First-principles data

[PET-OMat-S (machine-learned potential)] TaTi3P2 (I4mm): cell volume per atom = 15 Å3/atom
[HSE06] As2In2ORb2 (C2/m, no. 12): calculated minimum direct band gap = 1.551 eV, median ħω of optical transitions = 4.870 eV
[PBEsol] Mg4CeNdSi4 (I4/mmm): total magnetic moment per atom = 0.4 μB/atom
[MS0] MoNb2ReTe8 (P3m1, no. 156): highest spin moment of any atom = 0.505 Bohr magnetons
[HSE06] GeIr (Pnma, no. 62): formation energy from the elements = -0.4 eV/atom; vs experiment: formation enthalpy = -66.2 kJ/mol (by direct synthesis calorimetry)
[r2SCAN+rVV10] Cl2O2Pb2Zn (C2/m, no. 12), biaxially strained by +1.5% in the (001) plane: cell volume per atom = 20 Å3/atom
[LDA] Pb2AlTaO6 (P4/mmm), P4/mmm order with 33% unlike pairs: cell volume per atom = 12 Å3/atom
[r2SCAN] MnNiZn6 (I4/mmm, no. 139): optical reflectivity at a wavelength of 589 nm = 54.52 %, real part of the complex refractive index at 589 nm = 2.691, imaginary part of the refractive index at 589 nm = 3.169, real part of the complex refractive index at 193 nm = 0.913, imaginary part of the refractive index at 193 nm = 2.188